Calculations on MgCrAs in P4/nmm with DFT-r2SCAN yield a D_calc of 4.74 g/cc, a formation energy ΔEcp relative to the most competing phases of 63 meV atom⁻¹, an E_coh of 3.16 eV per atom and a total DOS at the Fermi energy of 0.01 per eV per atom.

Calculations on BeB2N2 in Pnnm with DFT-r2SCAN yield a volume of 6.9 Å3/atom.

With HSEsol, we obtain for Li2CdGe in F-43m a ΔEf of -0.33 eV per atom.

Calculations on P3O7 in Pnma with r²SCAN+rVV10 yield a ΔEf of -2.11 eV per atom.

With r²SCAN+U, we obtain for yttrium iron garnet (Y3Fe5O12) a compression modulus of 165 GPa. Experiment gives it a bulk modulus of 163.97 GPa (garnet, cubic, 293 K, adiabatic, from single-crystal elastic constants, ultrasonic pulse).

With PET-MAD, harmonic, on a structure that the potential relaxed and DFT didn't, we obtain for Ca3Ga3As4 in P2/m a lowest Γ-point optical phonon frequency from a machine-learned potential (negative if imaginary) of 51 cm⁻¹, a MLIP highest zone-center phonon frequency without the non-analytical correction of 279 cm⁻¹, a lowest cell-doubling zone-boundary phonon frequency (MLIP, imaginary modes shown as negative) of 25 cm⁻¹, an imaginary soft-mode frequency from an ML potential (most negative value, 0 if none) of 0 cm⁻¹, a phonon ω_max (MLIP) of 281 cm⁻¹ and an average phonon frequency from a machine-learning interatomic potential of 156 cm⁻¹.

Calculations on BaFeSn in P-1 with DFT-r2SCAN yield a D_calc of 5.61 g/cc, a formation energy ΔEcp relative to the most competing phases of 70 meV atom⁻¹, an E_coh of 3.81 eV per atom and a total DOS at the Fermi energy of 0.42 per eV per atom.

Calculations on CoPd2Te2 in Ibam (double counting: fixed, bands: r2scan, kelvin: 600) with r²SCAN+DMFT at 600 K with a fixed double counting, paramagnetic yield a gap in the paramagnetic DMFT spectral function of 0.0 eV, a mass enhancement m*/m from DFT+DMFT of 1.21, a Sommerfeld coefficient γ per formula unit from DMFT of 5.2 mJ/(mol K²), a largest persistent on-site moment along one axis in the paramagnetic DMFT solution of 0.15 μ_B and a maximum root-mean-square z component of the instantaneous local moment in DMFT of 1.41 μ_B.

Calculations on Si4O7 in R-3 with r²SCAN+U yield a ΔEf of -2.91 eV per atom.

With r²SCAN+U+rVV10, we obtain for Mo2OBr2 in C2/m a D_calc of 5.28 g/cc and a formation energy ΔEcp relative to the most competing phases of 347 meV atom⁻¹.

With G0W0@r²SCAN, we obtain for ZnGe2(NH3)2(CH3)2SeS3 in P1 a lowest direct Eg^QP (G0W0 from r2SCAN) of 4.97 eV and a minimum direct gap minus fundamental gap from G0W0 on top of r2SCAN of 0.05 eV.

Calculations on GeSe in Pm with DFT-HSE06 yield a calculated direct band gap of 0.77 eV and a calculated band gap with SOC of 0.51 eV. In experiments on GeSe (Pnma), the smallest direct gap is 1.15 eV (single crystal, room-temperature absorption) and the band gap is 1.08 eV (indirect).